DFT results

[DFT (r2SCAN)] Ga2Al2P3Sb (Pm): unit cell dimension a = 5.625 Å, b lattice parameter = 3.979 Å, cell parameter along the c axis = 7.968 Å
[DFT (PBEsol)] Ni2AuZn (P4/mmm): unit cell dimension a = 3.748 Å, cell parameter along the c axis = 3.599 Å
[DFT (PBEsol)] Np4SO3 (Pm-3m): unit cell dimension a = 4.962 Å
[DFT (r2SCAN)] Mg4PtPdGe2 (P-6m2): unit cell dimension a = 4.384 Å, cell parameter along the c axis = 8.511 Å, calculated density = 6.377 g/cm³, mean nearest-neighbor separation = 2.681 Å, closest atom–atom distance = 2.531 Å
[DFT (r2SCAN)] Sc6PtP2Se3 (P-1): unit cell dimension a = 3.789 Å, b lattice parameter = 7.738 Å, cell parameter along the c axis = 8.614 Å
[DFT (r2SCAN)] Pb2Cd2SnSe5 (R-3m): unit cell dimension a = 4.215 Å, cell parameter along the c axis = 51.40 Å, calculated density = 7.261 g/cm³, mean nearest-neighbor separation = 2.943 Å, closest atom–atom distance = 2.872 Å
[hybrid DFT (HSE06)] Cu2CoCrO4 (C2/m), V substituting for Cr, 1 in 4: unit cell dimension a = 5.026 Å, b lattice parameter = 2.912 Å, cell parameter along the c axis = 11.35 Å, average distance from the impurity site to the 6 nearest atoms = 1.990 Å, volume change per atom = 0.359 %
[DFT (r2SCAN)] cubic Laves phase YCo2 (Fd-3m), Lu incorporated on the Y sublattice, 1 in every 8 substituted: unit cell dimension a = 7.158 Å, average distance from the impurity site to the 16 nearest atoms = 2.980 Å, volume change per atom = -0.663 %
[DFT (r2SCAN)] PtGaSi (F-43m): unit cell dimension a = 5.846 Å
[DFT (r2SCAN)] VPdS2 (P-6m2): unit cell dimension a = 3.131 Å, cell parameter along the c axis = 7.508 Å, calculated density = 5.772 g/cm³, mean nearest-neighbor separation = 2.300 Å, closest atom–atom distance = 2.292 Å
[DFT (r2SCAN)] InGaPSb (P3m1), Si incorporated on the P sublattice, 1 in every 9 substituted: unit cell dimension a = 4.234 Å, cell parameter along the c axis = 7.034 Å, average distance from the impurity site to the 4 nearest atoms = 2.512 Å, volume change per atom = 0.316 %
[DFT (r2SCAN)] Nb6MnRh (Pm-3): unit cell dimension a = 5.110 Å
[DFT (r2SCAN)] BaMgAu2Ga (I-4m2): unit cell dimension a = 4.469 Å, cell parameter along the c axis = 12.02 Å
[DFT (r2SCAN)] Hf4Bi2SbP (P-3m1): unit cell dimension a = 3.958 Å, cell parameter along the c axis = 13.58 Å
[DFT (r2SCAN)] Rh2Pt7 (P-31m): unit cell dimension a = 4.794 Å, cell parameter along the c axis = 6.761 Å
[hybrid DFT (HSE06)] Mg2Cd5ZnS8 (Cm): unit cell dimension a = 15.06 Å, b lattice parameter = 4.083 Å, cell parameter along the c axis = 14.17 Å
[DFT (r2SCAN)] Cs2KIrF6 (Fm-3m), Cd incorporated on the Ir sublattice, 1 in every 4 substituted: unit cell dimension a = 9.197 Å, average distance from the impurity site to the 6 nearest atoms = 2.198 Å, volume change per atom = 3.232 %
[DFT (r2SCAN)] Y2CuS2Te2O14 (P-1), Al incorporated on the S sublattice, 1 in every 6 substituted: unit cell dimension a = 5.083 Å, b lattice parameter = 7.827 Å, cell parameter along the c axis = 8.179 Å, average distance from the impurity site to the 4 nearest atoms = 1.757 Å, volume change per atom = -2.500 %
[DFT (r2SCAN)] KLi6TaO6 (R-3m): unit cell dimension a = 8.191 Å, cell parameter along the c axis = 7.188 Å [expt.: a = 8.226, c = 7.212 Å (experiment)]
[DFT (r2SCAN)] SrCa3Pt (Pm-3m), Ag incorporated on the Pt sublattice, x_Ag = 25%: unit cell dimension a = 5.769 Å, average distance from the impurity site to the 6 nearest atoms = 2.983 Å, volume change per atom = 2.929 %
[DFT (r2SCAN)] 2H-YCuO2, Ti incorporated on the Y sublattice, 1 in every 8 substituted: unit cell dimension a = 3.480 Å, average distance from the impurity site to the 6 nearest atoms = 2.122 Å, volume change per atom = -2.962 %
[r2SCAN+rVV10] SnSbTe3 (P-1): unit cell dimension a = 4.254 Å, b lattice parameter = 7.303 Å, cell parameter along the c axis = 10.43 Å
[DFT (r2SCAN)] TlAlMo2O8 (P-3m1): unit cell dimension a = 5.566 Å, cell parameter along the c axis = 7.362 Å
[DFT (r2SCAN)] NbPd2 (Fmmm): unit cell dimension a = 4.761 Å, b lattice parameter = 4.762 Å, cell parameter along the c axis = 8.418 Å, calculated density = 10.64 g/cm³, mean nearest-neighbor separation = 2.749 Å, average distance from Nb to its 10 nearest neighbors = 2.766 Å